Q: What does r²SCAN+D4 give for C4S4F6 (P-1)?
A: The cell volume per atom is 16.5 A^3/atom.

Q: What does DFT (r2SCAN) give for Fe2UO6 (P21/c)?
A: The cell volume per atom is 12.9 A^3/atom.

Task: estimate the DFT (r2SCAN) result for LaEu2NbO6 (P21/c).
Answer: cell volume per atom 14.8 A^3/atom

Task: estimate the DFT (PBE) result for barium rhodate (BaRhO3) (Pnma) (non-spin-polarized).
Answer: cell volume per atom 15.0 A^3/atom
Experimentally, BaRhO3 (P63/mmc) has a volume of 13.78 Å³/atom (diffraction).

Task: estimate the r²SCAN+rVV10 result for tin selenohypodiphosphate (Sn2P2Se6) (Pc).
Answer: cell volume per atom 26.2 A^3/atom
In the lab, Sn2P2Se6 (P21/c) shows a volume of 25.25 Å³/atom (diffraction).

Task: estimate the DFT (PBE) result for TiBr4 (P2/c) (no spin).
Answer: cell volume per atom 38.2 A^3/atom
Experiment gives TiBr4 (Pa-3) a volume of 35.67 Å³/atom (diffraction).

Task: estimate the r²SCAN+rVV10 result for Mn4Fe2AlSi (P-4m2).
Answer: cell volume per atom 12.1 A^3/atom

Task: estimate the r²SCAN+D4 result for PH3Cl2 (R3m).
Answer: cell volume per atom 16.4 A^3/atom